{"formula": "strontium zincate", "sg": "I-42d, no. 122", "observed": "SrZnO2 (Pnma): band gap 3.95 eV (nanostructure, optical absorption edge)", "xc": "HSE06", "computed electronic band gap [eV]": 3.59}
{"formula": "Sr4As2O", "sg": "I4/mmm, no. 139", "xc": "DD-r2SCANH with spin-orbit coupling", "computed electronic band gap [eV]": 2.17}
{"formula": "shandite-type Ni3Sn2S2", "sg": "R-3m", "observed": "band gap 0 eV (metallic, no gap)", "xc": "HSE06", "computed electronic band gap [eV]": 0.00}
{"formula": "disodium molybdate", "sg": "Fd-3m, no. 227", "observed": "optical gap 4.57 eV (absorption edge from [F(R)hv]^2 plot, UV-Vis diffuse reflectance)", "xc": "HSE06", "computed electronic band gap [eV]": 5.98}